Calculated properties

BaFeSO<sub>6</sub> (space group P312) by r2SCAN -> density 4.718 g/cm3, avg. NN distance r<sub>NN</sub> 1.803 Å, lattice parameter a 4.768 Å, c lattice constant 5.744 Å, average of the 6 shortest interatomic distances from the S site 1.672 Å
CsRbAg<sub>2</sub>Br<sub>6</sub> (space group I-4m2) by PET-OMat-S (machine-learned potential) (remark: doubtful: the cells may differ in a second way, such as a distortion that only some of them made, so their differences needn't come from the stated change) -> V/N 34.2 Å³ per atom
CaAl<sub>2</sub>S<sub>4</sub> (space group I422), -0.8% strain applied along the [100] axis by PBEsol -> V/N 21.1 Å³ per atom
Cu<sub>2</sub>InGa<sub>4</sub> (space group C2/m), -3% biaxial strain parallel to (100) by PBEsol -> theoretical bandgap energy 0.00 eV
NbIr (space group P2/m) by SCAN -> V/N 15.5 Å³ per atom [measured: NbIr (P4/mmm): volume = 15.65 Å³/atom (diffraction)]
MnIrO<sub>4</sub> (space group P2/m), +2% biaxial strain parallel to (100) by r2SCAN (remark: doubtful) -> net spin moment 0.33 μ_B/atom
MgSn<sub>3</sub>O<sub>4</sub> (space group I4mm), [110], [001] shear strain component = +2.4% by rev-vdW-DF2 -> electron effective mass m* 0.49 m0
TaTi3P4 (space group C2), at 8 GPa by BEEF-vdW -> electronic density of states near the Fermi level (within about 0.2 eV) 0.920 states/eV per atom
Ti<sub>2</sub>Nb<sub>3</sub>Ru<sub>5</sub> (space group P4/mmm) by PET-OMat-S (machine-learned potential) -> compression modulus 218 GPa
Cd<sub>2</sub>Zn<sub>4</sub>S<sub>5</sub>Te (space group P3) by PBEsol -> reciprocal of the direction-averaged inverse hole effective mass 0.349 m0
Ag<sub>6</sub>CdGa (space group P4/mmm) by HSE06 (remark: doubtful: the cells may differ in a second way, such as a distortion that only some of them made, so their differences needn't come from the stated change) -> electronic density of states near the Fermi level (within about 0.2 eV) 0.267 states/eV per atom
Cd<sub>2</sub>TaN<sub>3</sub> (space group C2/m) by DSH -> theoretical bandgap energy 2.07 eV
PbGeBr4 (space group C2/m) by LDA -> V/N 29.7 Å³ per atom
face-centered cubic Au by MACE-MPA-0 (machine-learned potential) -> isotropic aggregate V<sub>P</sub> 2.985 km s⁻¹, transverse wave speed c<sub>T</sub> in a polycrystalline solid 1.038 km s⁻¹, Debye temperature (elastic) 133.8 K [measured: longitudinal speed of sound = 3.24 km/s (approximate), transverse speed of sound = 1.2 km/s (polycrystal, 295 K), Debye temperature = 165 K (fcc, 0 K, calorimetric)]
CSe<sub>2</sub> (space group P4<sub>2</sub>/mnm) by rVV10 -> V/N 29.1 Å³ per atom
FeB-type ZrGe, -1.5% biaxial strain parallel to (001) by r2SCAN -> V/N 18.4 Å³ per atom
ordered Hf<sub>0.5</sub>Ti<sub>0.5</sub>Pd<sub>2</sub> (space group P4<sub>2</sub>/mmc) by OFR2 (remark: doubtful: it includes the strain energy of another functional's geometry) -> formation energy from the elements -0.72 eV/atom
Ag<sub>5</sub>Te<sub>2</sub>Se (space group C2/c), -2.4% biaxial strain parallel to (001) by r2SCAN -> strain-induced change in total energy 6.392 meV/atom, average of the two in-plane principal stresses (tension taken as positive) -1.659 GPa
SrPd<sub>2</sub>In (space group Pmma), +2% biaxial strain parallel to (001) by PBEsol -> V/N 22.6 Å³ per atom
K2InH5 (space group P4/mmm) by PET-OMAD-S (machine-learned potential) -> single-crystal elastic constant C44 9.10 GPa, VRH Poisson's ratio 0.243, isotropic aggregate V<sub>P</sub> 3.518 km s⁻¹, transverse wave speed c<sub>T</sub> in a polycrystalline solid 2.051 km s⁻¹, Debye temperature (elastic) 262.5 K
ScLiAlSn (space group Pmmm), constrained to the ScAgAlSn lattice by r2SCAN -> transverse wave speed c<sub>T</sub> in a polycrystalline solid 3.435 km s⁻¹, Debye temperature (elastic) 419.2 K
InAsSTe<sub>2</sub> (space group Imm2) by vdW-DF-C09 (remark: doubtful) -> electronic density of states near the Fermi level (within about 0.2 eV) 0.373 states/eV per atom
TaRhCoPt (space group Pmmm) by PBEsol+SOC -> net spin moment 0.17 μ_B/atom
In<sub>2</sub>Al<sub>4</sub>As<sub>3</sub>P<sub>3</sub> (space group P3m1), +1.5% biaxial strain parallel to (0001) by PBEsol -> reciprocal of the direction-averaged inverse hole effective mass 0.237 m0, strain-induced change in total energy 4.844 meV/atom, average of the two in-plane principal stresses (tension taken as positive) 2.200 GPa